- double perovskite Cs2NaTbCl6, holes: r²SCAN+SOC 900 K Seebeck coefficient when doped to 1e+18 carriers per cubic centimeter 832 uV/K, 900 K Seebeck coefficient when doped to 1e+19 carriers per cubic centimeter 634 uV/K, 900 K Seebeck coefficient when doped to 1e+20 carriers per cubic centimeter 436 uV/K, 900 K Seebeck coefficient when doped to 1e+21 carriers per cubic centimeter 238 uV/K
- sarcopside-type Mg3(PO4)2: r²SCAN atomic volume 11 Å3/atom; vs measured: volume = 12.18 Å³/atom (diffraction)
- Ga2TeSe2 (I41md): r²SCAN+rVV10 and r²SCAN frequency of the strongest Raman-active phonon 164 cm-1, percentage of the total Raman spectral area in the strongest line 63, absolute Raman scattering efficiency of the strongest line 3700 ×10⁻⁹ per cm per sr, total Raman scattering efficiency 5900 ×10⁻⁹ per cm per sr, orientationally averaged clamped-ion permittivity 6.44
- NdPdBi (F-43m), electrons: HSE06 600 K Seebeck coefficient when doped to 1e+18 carriers per cubic centimeter -2 uV/K, 600 K Seebeck coefficient when doped to 1e+19 carriers per cubic centimeter -348 uV/K, 600 K Seebeck coefficient when doped to 1e+20 carriers per cubic centimeter -246 uV/K, 600 K Seebeck coefficient when doped to 1e+21 carriers per cubic centimeter -79 uV/K
- hexagonal AgScO2 (P63/mmc): HSE06 ε∞ 4.80, index of refraction (n) 2.19, birefringence magnitude 0.082, reflectance R (hν < Eg) 0.139, high-frequency polarizability α∞ 7.35 Å³ per formula unit
- Cu2ZnSnS4 (P-42c), holes: r²SCAN+SOC (remark: The undoped crystal's own electrons and holes change the coefficient by 10 μV/K or more up to 10¹⁸ per cm³ at 600 K and up to 10¹⁹ at 900 K, and the second set's often at heavier doping and lower temperature too. Those values, of which some even have their sign reversed, hang on the gap, and on giving electrons and holes the same relaxation time. r2SCAN usually makes a gap too narrow. HSE06 gives these bands a gap of 1.28 eV) 300 K Seebeck coefficient when doped to 1e+18 carriers per cubic centimeter 552 uV/K, 300 K Seebeck coefficient when doped to 1e+19 carriers per cubic centimeter 360 uV/K, 300 K Seebeck coefficient when doped to 1e+20 carriers per cubic centimeter 199 uV/K, 300 K Seebeck coefficient when doped to 1e+21 carriers per cubic centimeter 72 uV/K
- C4H4CuN3O3 (Pnma): r²SCAN+rVV10 and r²SCAN Fröhlich α (electrons) 2.67, electron polaron binding energy Ep 70 meV, electron polaron effective mass 3.0 m_e, hole–LO-phonon Fröhlich coupling αh 5.44, polaron binding energy for holes 153 meV, mean longitudinal optical phonon energy 25 meV
- CaAl2Si2-type BaMg2As2 (P-3m1), electrons: r²SCAN+SOC maximum PF/τ at room temperature 15 ×10¹⁰ W/(m K² s), maximum PF/τ at 600 K 40 ×10¹⁰ W/(m K² s), maximum PF/τ at 900 K 67 ×10¹⁰ W/(m K² s)
- monoclinic SrTeO3 (P21/c), holes: HSE06+SOC 900 K Seebeck coefficient when doped to 1e+18 carriers per cubic centimeter 819 uV/K, 900 K Seebeck coefficient when doped to 1e+19 carriers per cubic centimeter 620 uV/K, 900 K Seebeck coefficient when doped to 1e+20 carriers per cubic centimeter 421 uV/K, 900 K Seebeck coefficient when doped to 1e+21 carriers per cubic centimeter 220 uV/K
- orthorhombic YAuAl (Pnma): r²SCAN rms atomic displacement of yttrium per Cartesian direction at 298 K 0.084 Å, rms atomic displacement of gold per Cartesian direction at 298 K 0.082 Å, rms atomic displacement of aluminum per Cartesian direction at 298 K 0.090 Å
- B1 SrS, holes: HSE06+SOC 900 K Seebeck coefficient when doped to 1e+18 carriers per cubic centimeter 727 uV/K, 900 K Seebeck coefficient when doped to 1e+19 carriers per cubic centimeter 530 uV/K, 900 K Seebeck coefficient when doped to 1e+20 carriers per cubic centimeter 336 uV/K, 900 K Seebeck coefficient when doped to 1e+21 carriers per cubic centimeter 168 uV/K
- SrWO4 (P4/nbm): r²SCAN formation enthalpy -2.8 eV per atom; vs measured: SrWO4 (tetragonal, I41/a): formation enthalpy = -1639.7 kJ/mol (298 K)
- rhombohedral Cu2FeSn3S8 (R-3m), 300 K: r²SCAN a-axis lattice thermal conductivity of a single 100 nm grain 2.4 W/m-K, lattice thermal conductivity along the b axis within a single 100 nm grain 2.4 W/m-K, lattice thermal conductivity κL of an individual 100 nm crystallite along the c axis 1.5 W/m-K
- CuAu-ordered CuAlSe2 (P-4m2), electrons: r²SCAN+SOC 600 K Seebeck coefficient when doped to 1e+18 carriers per cubic centimeter -398 uV/K, 600 K Seebeck coefficient when doped to 1e+19 carriers per cubic centimeter -209 uV/K, 600 K Seebeck coefficient when doped to 1e+20 carriers per cubic centimeter -77 uV/K
- triclinic NbSbF10 (P-1): r²SCAN+rVV10 and r²SCAN strongest infrared line wavenumber 689 cm-1, integrated intensity of the strongest infrared absorption band 472 km/mol, total integrated IR intensity 2858 km/mol, largest ωLO among the polar modes 780 cm-1
- hexagonal InTe (P-6m2), 600 K: r²SCAN+rVV10 a-axis lattice thermal conductivity of a single 100 nm grain 2.0 W/m-K, lattice thermal conductivity along the b axis within a single 100 nm grain 2.0 W/m-K, lattice thermal conductivity κL of an individual 100 nm crystallite along the c axis 0.36 W/m-K
- Cs2K2TeO5 (P42/mnm), at 300 K: r²SCAN third-order force as a percentage of the second-order force for classical thermal displacements 18, four-phonon percentage of the total scattering rate of heat-carrying phonons 12, percentage of lattice thermal conductivity from wave-like tunnelling 32
- Rh2Cu3Zn3 (Pmmm): r²SCAN critical temperature Tc (Coulomb pseudopotential μ* = 0.10) 0.00 K, critical temperature Tc (Coulomb pseudopotential μ* = 0.16) 0.00 K
- rhombohedral Sr3Ta4O12F2 (R-3m): r²SCAN frequency of the strongest Raman-active phonon 517 cm-1, percentage of the total Raman spectral area in the strongest line 34, absolute Raman scattering efficiency of the strongest line 78 ×10⁻⁹ per cm per sr, total Raman scattering efficiency 230 ×10⁻⁹ per cm per sr, orientationally averaged clamped-ion permittivity 4.17
- tetragonal In2S3 (I41md): r²SCAN+rVV10 and r²SCAN strongest infrared line wavenumber 242 cm-1, integrated intensity of the strongest infrared absorption band 561 km/mol, total integrated IR intensity 1288 km/mol, largest ωLO among the polar modes 365 cm-1
- monoclinic Ba2Si3O8 (P21), 300 K: r²SCAN ω at 50% κph accumulation 43 cm-1, ω at 90% κph accumulation 495 cm-1
- orthorhombic BaNi2Ge (Pmmn): r²SCAN mean onsite force constant of the barium atoms 50 N/m, mean onsite force constant of the nickel atoms 118 N/m, mean onsite force constant of the germanium atoms 143 N/m
- monoclinic GeAs: r²SCAN+SOC (remark: The undoped crystal's own electrons and holes change the coefficient by 10 μV/K or more up to 10¹⁹ per cm³ at 900 K, and the second set's often at heavier doping and lower temperature too. Those values hang on the gap, and on giving electrons and holes the same relaxation time. r2SCAN usually makes a gap too narrow. HSE06 gives these bands a gap of 0.93 eV) thermopower S (undoped, best-conducting direction, 600 K) 196 uV/K, thermopower S (undoped, best-conducting direction, 900 K) 169 uV/K, undoped Seebeck coefficient along the second-best conducting direction at 600 K -233 uV/K, undoped Seebeck coefficient along the second-best conducting direction at 900 K -141 uV/K, zero-doping Seebeck coefficient at 600 K in the third most conductive principal direction -691 uV/K, zero-doping Seebeck coefficient at 900 K in the third most conductive principal direction -556 uV/K
- braunite (Mn7SiO12), 300 K: r²SCAN+U ω at 50% κph accumulation 53 cm-1, ω at 90% κph accumulation 197 cm-1